| formula | symmetry | method | V/N [A^3/atom] | experiment |
|---|---|---|---|---|
| cubic CeIn$_3$ | Pm-3m | vdW-DF-cx | 24.9 | volume = 25.80 Å³/atom (diffraction) |